First-principles data

## CsCeCdSe3 in Cmcm, lattice parameters and atomic positions from r2SCAN+rVV10
HSE06 results
computed minimum direct band gap: 3.11 eV
lab value: band gap 2.4 eV (orthorhombic)

## beryllonite (sodium beryllium phosphate) in P2_1/c
LDA results
high-frequency relative permittivity: 2.59

## PbCuAsS3 in Pmn21
r²SCAN+D4 results
formation energy per atom: -0.40 eV per atom

## Tl2TeBr6 in P4/mnc
revPBE+D3 results
remark: D3 may have made this false
formation energy per atom: -0.71 eV per atom

## BiCdO2Cl in P2_1/m, lattice parameters and atomic positions from r2SCAN+rVV10
HISS results
computed band-gap energy: 4.73 eV

## CaPtO3 in Cmcm
r²SCAN0 results
G_iso: 90.5 GPa
orientation-averaged Young's modulus: 234 GPa
polycrystalline Poisson's ratio ν: 0.290
elastic tensor component C11: 421 GPa
elastic tensor component C12: 109 GPa
elastic tensor component C13: 73.2 GPa

## disodium trititanate in P2_1/m
PBE results
lattice parameter a: 8.652 Å
length of lattice vector b: 3.812 Å
lattice constant c: 9.237 Å
lattice parameter β: 101.69 deg

## Co2SiO4 in Pnma
BEEF-vdW results
formation energy per atom: -1.57 eV per atom
lab value: formation enthalpy -1398.7 kJ/mol (orthorhombic, 298 K)

## cubic GaMo4S8
HSE06 results
net magnetization: 0.08 Bohr magnetons per atom

## Cs2ZnGe3S8 in P2_1/c
PBE+D3 results
remark: it relaxed far from the starting structure
formation energy per atom: -0.76 eV per atom

## cobalt monoboride in Pnma
MS2 results
formation energy per atom: -0.20 eV per atom

## BaHgSe2 in Pmc2_1
optB86b-vdW results
lattice parameter a: 4.379 Å
length of lattice vector b: 14.904 Å
lattice constant c: 7.600 Å
lab value: a = 4.358, b = 14.881, c = 7.59 Å (153 K, diffraction, on the paper's own axes)

## ZrSi2 in Cmcm
PBE results
volume per atom: 16.8 Å³/atom
lab value: volume 16.71 Å³/atom (diffraction)

## CsSbS2 in P2_1/c
r²SCAN0 results
formation energy per atom: -0.89 eV per atom

## C15 RbBi2
r²SCAN+D4 results
formation energy per atom: -0.34 eV per atom

## strontium iron arsenide in I4/mmm
BLYP results
local spin moment on Fe: 2.10 Bohr magnetons
lab value: ordered moment 0.94 μB (for Fe)